DFT results

| crystal | space group | system | theory | theoretical smallest direct gap [eV] | experimental value |
|---|---|---|---|---|---|
| BaHCl | P4/nmm | - | revTPSS | 3.483 | - |
| chalcopyrite copper gallium diselenide(110) surface | I4̄2d, tetragonal | slab thickness = 4.0 Å | hybrid DFT (HSE06) | 2.806 | bulk CuGaSe2 (chalcopyrite, I-42d): band gap = 1.67 eV |
| ClKO₃ phase II(112̄0) surface | - | slab thickness = 5.7 Å | HSE06@PBE | 7.132 | bulk ClKO3 (P21/m): band gap = 8.0 eV (reflection and photoemission yield spectra) |
| Al2PSb | R3m | (11-20) surface, 14.4 Å film | DFT (PBEsol) | 0.820 | - |